Simulation summary

According to PBE, BaPbZr₂O₆ (barium lead zirconium oxide) (Pmm2) (under +2.25% shear between [001] and [100]) has a conduction-band effective mass of 0.69 m₀.
At the rev-vdW-DF2 level, CrSSe (P3m1) ((0001) biaxial strain, ε∥ = +1%, ε⊥ = 0) shows a magnetization M of 0.72 μB/atom.
According to HSE06, InAlO3 (R3c) (+1.5% biaxial strain in the (11-20) plane) has a computed lowest direct bandgap of 4.024 eV.
According to PBE, Tb2BiO2 (I4/mmm) (+3% biaxial strain in the (100) plane, other dimensions held) has a magnetization M of 2.37 μB/atom.
According to PBE, Zr₂CSn MAX phase (biaxially strained by +1.5% in the (0001) plane) has a N(E) within ~0.2 eV of EF of 0.388 states/eV per atom.
At the PET-MAD-S 1.6 (machine-learned potential) level, Tl₂TeCl₆ (Fm3̄m) (+1% uniaxial deformation along [001]) shows a softest optical mode frequency at q = 0 (negative if unstable) of -43.79 cm⁻¹.
According to PBEsol, In2PAs (P-4m2) (+0.75% biaxial strain in the (001) plane) has a softest optical mode frequency at q = 0 (negative if unstable) of 56.71 cm⁻¹.
According to HSE06@PBE, HfSn₃O₈ (hafnium tin oxide) (Pmmm) (under +0.75% shear between [100] and [001]) has a computed lowest direct bandgap of 3.045 eV.
At the PBEsol level, intermetallic Ni₅AuZn₆ (Pmmm) (+0.5% uniaxial deformation along [100]) shows an a of 3.400 Å, a length of lattice vector b of 5.341 Å, a lattice parameter c of 8.016 Å, a D_calc of 10.07 g/cm³, a mean nearest-neighbour distance of 2.512 Å and a d_min(Zn–first shell) of 2.482 Å.
At the HSE06@PBE level, ordered GaP₀.₅As₀.₅ (Pmn2₁) ((001) biaxial strain, ε∥ = +2%, ε⊥ = 0) shows a computed lowest direct bandgap of 1.513 eV. When GaP0.5As0.5 (alloy, F-43m) is measured, the smallest direct gap is 2.04 eV (polycrystal, 1e+17 carriers per cm³, 300 K, electroreflectance).
At the SCAN level, LaYSc₂O₆ (lanthanum yttrium scandium oxide) (Pm) (remark: doubtful) shows a hole effective mass (harmonic mean over directions) of 2.357 m₀.
At the r2SCAN level, Li₂Ni₃AlO₆ (lithium nickel aluminum oxide) (C2) shows a magnetization M of 0.42 μB/atom.
At the LDA level, ScGe2SbTe5 (P3m1) (-0.5% biaxial strain in the (10-10) plane) shows a conduction-band effective mass of 0.40 m₀.
At the PET-OMat-S (machine-learned potential) level, AgO (silver oxide) (P4₂/mmc) (biaxially strained by +0.75% in the (001) plane) shows a softest optical mode frequency at q = 0 (negative if unstable) of 106.5 cm⁻¹.
According to PBE0@PBE, RbCsClI (P4mm) (biaxially strained by -1.2% in the (001) plane) has a computed lowest direct bandgap of 5.925 eV.
According to PBEsol, an isolated sheet of NbAlAs₂Br₂ (in-plane strain: -1.6%, biaxial) has a ΔE vs. the undeformed cell of 3.237 meV atom⁻¹ and an average in-plane stress σ2D (+ tensile, − compressive) of -0.790 N/m.
According to LDA, D022-Ga₃Ti has a N(E) within ~0.2 eV of EF of 0.365 states/eV per atom and a mean carrier speed at the Fermi energy of 5.454 10⁵ m/s.
At the LDA level, a sheet of Bi2Se2Te (remark: without LO-TO splitting) shows a highest Γ-point phonon frequency of 176 cm⁻¹.
According to PBEsol, simple cubic Sn has a mean carrier speed at the Fermi energy of 13.37 10⁵ m/s, a G_Hill of 15.54 GPa, a polycrystalline Young's modulus (Hill) of 42.55 GPa, a C11 of 134.0 GPa, a C12 of 14.16 GPa and a C44 of 3.23 GPa. When Sn (body-centred tetragonal, I41/amd) is measured, the Young's modulus is 55 GPa. When Sn (tetragonal, I41/amd) is measured, the shear modulus is 20.4 GPa (polycrystal).
At the PET-OMAD-S (machine-learned potential) level, Rb2Mg8YLuSb8 (C2/m) shows an atomic volume of 28.9 A^3/atom.
At the r2SCAN+rVV10 level, Pb₂SiC (P6̄m2) shows a computed VBM–CBM gap of 0.00 eV.
According to PBE, EuPdPtAs₂ (europium palladium platinum arsenide) (P4/nmm) (biaxially strained by +1.5% in the (001) plane) has a magnetization M of 1.36 μB/atom.
According to PBEsol, NiAs-type MoN (P63/mmc) (+1.2% uniaxial strain along [0001]) has an atomic volume of 9.8 A^3/atom. In the lab, unstrained MoN (P63mc) shows a volume of 10.01 Å³/atom (diffraction).
At the WC level, intermetallic Pt₆GaPb (P4/mmm) shows a computed VBM–CBM gap of 0.00 eV.
According to PBE, CsCl-type AgSc has a bulk modulus B0 of 81 GPa.
According to LDA, zinc-blende AlP (F-43m) (+1.5% uniaxial strain along [001], other dimensions held) (remark: without LO-TO splitting) has a highest Γ-point phonon frequency of 433 cm⁻¹. When unstrained AlP (sphalerite, F-43m) is measured, the zone-centre TO phonon is 439 cm⁻¹ (298 K).
According to PBE, InGaY₂N₄ (indium gallium yttrium nitride) (P4̄2m) (biaxially strained by +0.75% in the (100) plane) has a ΔE vs. the undeformed cell of 0.562 meV atom⁻¹ and an average in-plane stress (σxx + σyy)/2 (tensile > 0) of 0.759 GPa.
At the PBEsol level, ordered Hf₀.₅Zr₀.₅O₂ (I4₁/a) (-2.4% uniaxial deformation along [001]) shows a conduction-band effective mass of 0.74 m₀.
At the PBE0 level, Cu2PbO2 (C2/c) shows a computed VBM–CBM gap of 2.44 eV. Measurements on it find a band gap of 1.7 eV (powder, optical measurement).
At the PBEsol level, SrBa2F6 (P-3m1) (+1.12% shear strain between [0001] and [11-20]) shows a conduction-band effective mass of 0.49 m₀.
At the PBEsol level, Zr₃Nb₃C₄ (zirconium niobium carbide) (P3m1) shows an atomic volume of 14.1 A^3/atom.
According to GW (G0W0@PBEsol), zinc blende MgSe (F4̄3m) has a computed lowest direct bandgap of 4.054 eV. In experiments on it, the band gap is 4.0 eV (zincblende).